Calculated properties

Measurements on Ga2Se3 (Cc) find a band gap of 2.28 eV (optical absorption edge).
Q: What does G₀W₀@r2SCAN give for beta-Ga2Se3?
A: The smallest vertical quasi-particle gap at the G₀W₀ level with an r²SCAN reference is 2.48 eV and the offset of the smallest direct gap above the band gap in G0W0 starting from r2SCAN is 0.00 eV.